Calculated properties

In2AlP3 [Cm], (010) surface, 12.2 Å film
functional: hybrid DFT (HSE06)
E_surf: 0.79 J m⁻²

Sn5Pb3S2Se2Te4 [I4mm, No. 107]
functional: DFT (LDA)
remark: doubtful: it includes the strain energy of another functional's geometry
enthalpy of mixing ΔH_mix from the P4mm end members Pb4SSeTe2 and Sn4SSeTe2: -3.198 meV/atom

Ba2AgZn3Sn4 [P-4m2, No. 115], neutral Sn vacancy defect (site 2 of 3), 30-atom cell
functional: DFT (r2SCAN)
avg. 1NN radial relaxation around the defect (+ outward, − inward): 0.074 Å
greatest distance moved by any host atom: 0.141 Å

PdNi2B [Cmcm, No. 63], (001) surface, 10.0 Å film
functional: hybrid DFT (HSE06)
calculated energy band gap: 0.00 eV

KMnSb [P4/nmm, No. 129], (100) surface, 11.4 Å film
functional: SCAN+rVV10
remark: not the ground state; doubtful: it includes the strain energy of another functional's geometry
E_surf: 0.61 J m⁻²

PtSnNb2S8 [Pm], sheet, 1 layer
functional: rVV10
formation energy: -0.69 eV atom⁻¹

orthorhombic AgAlO2, Zn-on-Al substitution, 1 in 8
functional: MGGAC
total spin moment per cell: 1.002 μB
largest atomic spin magnetic moment: 0.125 μB

Mg2ZnN2 [I4/mmm, No. 139], (110) surface, 6.6 Å film
functional: DFT (PBEsol)
ionization potential (IP): 4.44 eV

Ga2Sc3InN6 [P1, No. 1]
functional: hybrid DFT (HSE06)
calculated energy band gap: 3.44 eV

WAs2 [C2/m, No. 12], Pt-on-W substitution, 1 in 12
functional: DFT (r2SCAN)
electronic density of states near the Fermi level (within about 0.4 eV): 0.364 states/eV per atom

LuZn2 [Imma, No. 74], (110) surface, 3.7 Å film
functional: DFT (PBEsol)
E_surf: 1.57 J m⁻²

Sr3NiIrO6 [R-3c]
functional: r2SCAN+rVV10
largest atomic spin magnetic moment: 1.657 μB
experiment: ordered moment = 1.5 μB (rhombohedral chain structure (K4CdCl6-type), for Ni, 2 K, neutron powder diffraction)